Simulation summary

Calculations on Hg4Se3Te (space group R3m) with PET-MAD-S 1.6 (machine-learned potential) yield an elastic constant C44 of 11.11 GPa, a Poisson's ratio (Hill) of 0.366, a longitudinal acoustic velocity (polycrystalline average) of 2.794 km s⁻¹, a polycrystalline transverse sound velocity of 1.284 km s⁻¹ and a Debye temperature Θ_D from the average sound velocity of 136.8 K.
Calculations on intermetallic La₂Ni₂Ag (space group Cmmm) with GGA-PBEsol yield an a-axis length of 3.954 Å, a lattice constant b of 13.89 Å, a c-axis lattice parameter of 3.818 Å, a ρ of 7.964 g/cm^3 and a mean NN distance of 2.687 Å.
Calculations on potassium lanthanum hafnium oxide (KLaHf₂O₆) (space group P4/mmm) with MACE-MPA-0 (machine-learned potential) yield an elastic constant C44 of 76.81 GPa, a Poisson's ratio (Hill) of 0.279, a longitudinal acoustic velocity (polycrystalline average) of 6.248 km s⁻¹, a polycrystalline transverse sound velocity of 3.460 km s⁻¹ and a Debye temperature Θ_D from the average sound velocity of 476.0 K.
Calculations on HfS3 (space group Cmcm) (+2% biaxial strain in the (010) plane) with HSE06+D3 yield a calculated direct gap E_g,dir of 1.897 eV, an elastic strain energy of 7.275 meV atom⁻¹ and an average in-plane stress (σ_xx + σ_yy)/2 (tensile > 0) of 2.856 GPa. Measurements on HfS3 (monoclinic ZrSe3-type, P21/m) find a smallest direct gap of 2.3 eV (nanostructure, UV-vis-NIR absorption).
Calculations on Ba3Cr2O8 (space group R-3m) (+1.5% biaxial strain in the (10-10) plane) with HSE yield a largest single-site spin moment (m_max) of 0.770 μB.
Calculations on intermetallic HgScAu (space group Cmcm) with LAK (remark: doubtful: it includes the strain energy of another functional's geometry) yield an E − E(P-62m) of -61.02 meV atom⁻¹.
Calculations on ordered Ge₀.₈Sn₀.₂S₀.₂Te₀.₄Se₀.₄ (space group C2/m) with r²SCAN yield a ρ of 5.628 g/cm^3, a mean NN distance of 2.663 Å, an a-axis length of 13.12 Å, a lattice constant b of 5.828 Å, a c-axis lattice parameter of 9.176 Å and an angle between the a and c axes of the conventional cell of 134.0 degrees.
Calculations on CdCoAl4O8 (space group F-43m) with r²SCAN yield a reciprocal of the direction-averaged inverse hole effective mass of 4.436 mₑ and a largest single-site spin moment (m_max) of 2.558 μB.
With HSE, we obtain for Na2AlNiO4 (space group P2/m) (at 6 GPa) (remark: not the ground state) a net magnetization of 0.00 μ_B/atom.
With HSE06+D3, we obtain for SeO2 (space group Pmc21) (at 4 GPa) an a-axis length of 4.980 Å, a lattice constant b of 4.398 Å, a c-axis lattice parameter of 7.068 Å, a ρ of 4.761 g/cm^3, a mean NN distance of 1.677 Å and a shortest O–X distance (X in the first shell) of 1.623 Å. Experimentally, SeO2 (downeyite, P42/mbc) at ambient pressure has a density of 4.15 g/cm³.
With r²SCAN, we obtain for K4HgP2 (space group R-3m) an a-axis length of 5.654 Å, a c-axis lattice parameter of 27.13 Å, a ρ of 2.778 g/cm^3, a mean NN distance of 2.913 Å, a shortest P–X distance (X in the first shell) of 2.395 Å and a first-shell P bond distance (max.) of 2.395 Å. When it is measured, a = 5.671, c = 26.977 Å (diffraction).
With sX-LDA, we obtain for MgAg₂GeSe₄ (space group Fmm2) a threshold energy for strong absorption (10 per micrometer) of 2.151 eV, a reflectivity R(λ = 589 nm) of 24.15 %, a refractive index n (λ = 589 nm) of 2.857, an imaginary refractive index (589 nm) of 0.435, a refractive index n (λ = 193 nm) of 2.505 and an imaginary refractive index (193 nm) of 1.337.